LiZn3 (P63/mmc), (0001) surface, 8.6 Å film
functional: r²SCAN+D4
remark: doubtful
work function φ: 4.23 eV

NiTaB2, slab model of the (001) surface, about 8 Å thick
functional: DFT-PBEsol
work function φ: 4.94 eV

CoPtGeSi (P21), (100) surface, 4.8 Å film
functional: DFT (LDA)
work function φ: 4.99 eV

(11-20) TaZrCN surface (P3m1), 9.4 Å film
functional: rev-vdW-DF2
work function φ: 3.97 eV

(0001) hcp silver surface (P63/mmc), 7.1 Å film
functional: DFT (LDA)
remark: doubtful: the k-mesh, or the interpolation on it, may be too coarse
work function φ: 4.93 eV
lab value: Ag (phase not stated): work function = 4.3 eV (in vacuum)

LaAu2 (P6/mmm), (10-11) surface, 8.1 Å film
functional: DFT-PBEsol
work function φ: 3.38 eV

TaS2 (tantalum disulfide), isolated sheet
functional: DFT-PBE
work function φ: 5.97 eV

SnCuO2 (P4mm), isolated sheet, 4 layers
functional: PBE+U+D3(BJ)
work function φ: 5.06 eV

(110) NiCo2Ir surface (Pmmm), 4.2 Å film
functional: PW91
remark: not the ground state
work function φ: 4.82 eV

(11-20) rhombohedral antimony surface (R-3m), 10.9 Å film
functional: optB88-vdW
remark: doubtful
work function φ: 4.48 eV
lab value: Sb (rhombohedral, R-3m): work function = 4.55 eV

Zr2Si (dizirconium silicide) (I4/mcm), (101) face, 6.2 Å film
functional: DFT (LDA)
work function φ: 3.54 eV

Cu (copper) (Fm-3m), (110) face, 7.5 Å film
functional: r²SCAN+rVV10
work function φ: 4.56 eV
lab value: work function = 4.48 eV (single crystal, (110) face, photoelectric yield)

(111) fluorite-type cobalt disilicide surface (Fm-3m), 6.1 Å film
functional: DFT-PBEsol
work function φ: 5.21 eV
lab value: CoSi2 (Fm-3m): work function = 4.55 eV (polycrystal)

(110) cubic lanthanum dihydride surface, 7.9 Å film
functional: DFT-PBEsol
work function φ: 1.90 eV

NiCu2 (C2/m), (100) surface, 15.2 Å film
functional: DFT (LDA)
work function φ: 4.37 eV

NiSi2 (nickel disilicide) (Fm-3m), (110) face, 5.8 Å film
functional: DFT (LDA)
work function φ: 5.13 eV
lab value: NiSi2 (Fm-3m): work function = 5.03 eV

(001) TiHfN2 surface (Pmmn), 18.7 Å film
functional: DFT-PBE
work function φ: 3.64 eV

TiNbCN (R3m), (11-20) surface, 9.3 Å film
functional: DFT-PBE
work function φ: 3.56 eV

(0001) hcp scandium surface (P63/mmc), 7.6 Å film
functional: DFT-PBEsol
work function φ: 3.52 eV
lab value: Sc (hcp, P63/mmc): work function = 3.5 eV

(010) Zr2HfCN2 surface (Imm2), 9.2 Å film
functional: DFT-PBE
work function φ: 2.47 eV

(100) ZrGa2-type Al2Ti surface, 7.9 Å film
functional: DFT-r2SCAN
work function φ: 4.24 eV

Zn (zinc), slab model of the (0001) surface, about 7 Å thick, with Ga for the outermost Zn
functional: DFT-PBEsol
work function φ: 3.78 eV

(10-10) Sn2CdHgBa4 surface (R-3m), 8.7 Å film
functional: DFT-PBEsol
work function φ: 2.81 eV

TiNbN2 (P-6m2), (11-20) surface, 5.8 Å film
functional: DFT-PBEsol
work function φ: 4.02 eV